Simulation summary

formula & symmetry & case & theory & remark & result & measured \\
\hline
AlTlMg$_{2}$ & F$\bar{4}$3m & - & PBEsol+D3(BJ)-ATM & doubtful & mean Fermi velocity 8.982 10⁵ m/s & - \\
rock-salt KCl & Fm-3m & - & HSE06@PBE & - & calculated band gap 6.3 eV & band gap 8.7 eV (rock salt, mostly low-temperature values) \\
Ni$_{2}$P$_{2}$S$_{3}$Se$_{3}$ & R3 & - & rev-vdW-DF2 & - & net magnetic moment 0.0 μB/atom & - \\
TaZrSiGe & Pmm2 & at p = 16 GPa & r2SCAN & - & volume 16 Å³/atom & - \\
lonsdaleite (carbon) & - & (0001) plane strained biaxially by +1.6% & PBE & - & hole mass (harmonic mean over directions) 0.459 m_e; energy relative to the unstrained cell 11.00 meV/atom; mean in-plane stress, positive in tension 19.02 GPa & unstrained C (diamond, Fd-3m): hole mass 0.75 m_e (298 K) \\
NbTaN & P4/nmm & (110) plane strained biaxially by +2% & PBEsol & - & strain normal to the (110) plane -1.466 % & - \\
PbAl2ZrO6 & Imm2 & - & MACE-MPA-0+D3(BJ) (machine-learned potential) & without LO-TO splitting & highest zone-center phonon frequency 739 cm-1 & - \\
elemental selenium & P3$_{1}$21 & - & LDA & - & volume 23 Å³/atom & volume 27.10 Å³/atom (diffraction) \\
titanium monoaluminide & P2/m & - & rev-vdW-DF2 & - & density of states within about 0.2 eV of the Fermi level 0.698 states/eV per atom & - \\
D022 TaAl3 & I4/mmm & - & PBEsol & - & volume 16 Å³/atom & volume 15.75 Å³/atom (293 K, diffraction) \\
NaSb & P4/mmm & (001) plane strained biaxially by +2% & PET-OMat-S (machine-learned potential) & - & lowest optical phonon at the zone centre (negative if imaginary) 104.3 cm⁻¹ & - \\
GaTi$_{6}$BSb & P$\bar{6}$ & at p = 16 GPa & LDA & - & calculated band gap 0.0 eV & - \\
AuCu7O4 & P2/m & - & WC & - & hole mass (harmonic mean over directions) 0.323 m_e & - \\
CdGeBi$_{2}$ & P$\bar{4}$m2 & - & PBEsol & - & density of states within about 0.2 eV of the Fermi level 0.521 states/eV per atom & - \\
Zr$_{3}$N$_{2}$ & R$\bar{3}$m & - & LDA & - & density of states within about 0.2 eV of the Fermi level 0.555 states/eV per atom & - \\
scandium orthotantalate & C2/c & - & HSE06 & - & calculated smallest direct gap 5.423 eV & - \\
vacancy-ordered double perovskite rubidium hexachlorohafnate & Fm$\bar{3}$m & - & LDA & - & calculated band gap 3.9 eV & - \\
BiSb$_{3}$Se$_{2}$Te$_{4}$ & Cm & +1.6% biaxial (001) strain at constant perpendicular cell length & PBEsol & doubtful: the gap is so narrow that the bands may be inverted & hole mass (harmonic mean over directions) 0.156 m_e & - \\
Ta2Cl & C2/m & - & r²SCAN+SOC & doubtful: it includes the strain energy of another functional's geometry & formation energy -0.1 eV/atom & - \\
Cu4Zn4AsP3 & P-43m & +3% biaxial strain in the (001) plane, other dimensions held & PBE & - & mean distance to the nearest neighbour 2.502 Å; longest distance from Cu to its first shell of neighbours 3.077 Å & - \\
ReO3-type tungstia & - & +1% biaxial (001) strain at constant perpendicular cell length & PET-OMat-S (machine-learned potential) & without LO-TO splitting & highest zone-center phonon frequency 610 cm-1 & - \\
Ga$_{4}$ZnMgO$_{8}$ & F$\bar{4}$3m & (110) plane strained biaxially by -2.4% & PBE & doubtful & hole mass (harmonic mean over directions) 2.165 m_e & - \\
B2 LuIr & Pm-3m & +1% biaxial strain in the (001) plane & PBEsol & - & calculated band gap 0.0 eV & - \\
niobium monoarsenide & I4$_{1}$md & - & PBEsol & - & shear modulus (Hill average) 94.04 GPa; Young's modulus (Hill average) 239.8 GPa; elastic constant C11 290.7 GPa; elastic constant C12 155.1 GPa; elastic constant C13 123.5 GPa; elastic constant C33 232.7 GPa & - \\
SnSi5C6 & P3m1 & - & HSE06@PBE & - & calculated smallest direct gap 3.360 eV & - \\
Ge3N4 & P31c & at 4 GPa & HSE06@PBE & - & calculated smallest direct gap 3.977 eV & - \\
Ruddlesden-Popper distrontium stannate & I4/mmm & (001) plane strained biaxially by -2% & GLLB-SC & - & mean electron effective mass 0.41 m_e & - \\
Na$_{2}$Rb$_{2}$Se$_{3}$S$_{3}$ & Cm & - & PBE & - & formation energy -0.7 eV/atom & - \\
NiPtFe$_{2}$ & Pmmm & - & PBEsol & - & formation energy -0.1 eV/atom & - \\
AlBiO$_{3}$ & R$\bar{3}$c & at p = 2 GPa & SCAN & - & calculated band gap 2.8 eV & - \\
MnCdSe$_{2}$ & Pm & (100) plane strained biaxially by +2% & PBE0 & - & net magnetic moment 0.0 μB/atom & - \\
GeTe & - & sheet & PBEsol & - & electron affinity 3.5 eV & - \\